DFT results

Crystal  Space group  Case  experiment  Functional  Remark  Calculated Eg (direct) [eV]
wurtzite CdS  P63mc  -  band gap 2.42 eV (hexagonal)  DFT (PBE)  -  1.112
WMoO4  No. 187  -  -  HSE06@PBE  -  2.066
LaBi2O4Cl  No. 123  -  LaBi2O4Cl (P21/c): band gap 2.79 eV (powder, optical absorption edge)  DFT-LDA  -  1.491
In4Te2SeS  No. 156  -  -  PBEsol0  -  1.313
rock-salt NaBr  -  pressurized to 1.5 GPa  NaBr (Fm-3m) at ambient pressure: band gap 7.7 eV (single crystal)  GW (G0W0 from LDA)  -  6.730
Li2TaNbO6  No. 146  (11-20) biaxial strain, ε = +0.75%  -  HSE06@PBE  -  5.436
trigonal Te  -  (0001) biaxial strain, ε = -1%  unstrained Te (hexagonal, P3121): band gap 0.33 eV  WC  doubtful: the gap is so narrow that the bands may be crossed or inverted  0.095
Sc2GaAlO6  No. 187  (0001) biaxial strain, ε = -2%  -  DFT (PBEsol)  -  3.495
Ga4InN5  No. 166  (0001) plane strained biaxially by +1%, remaining dimensions unchanged  Ga4InN5 (alloy, P63mc): band gap 2.66 eV (film, 45 nm, band-edge photoluminescence peak)  HSEsol  -  1.996
TaBiV2O10  No. 6  pressurized to 6 GPa  -  PBE0  -  2.832
HfZrS4  -  sheet, +2.4% uniaxial strain along a shortest lattice vector, other dimensions held  -  HSE06@PBE  -  2.209
HfSnPt2S8  No. 12  -  -  DFT (PBEsol)  -  0.851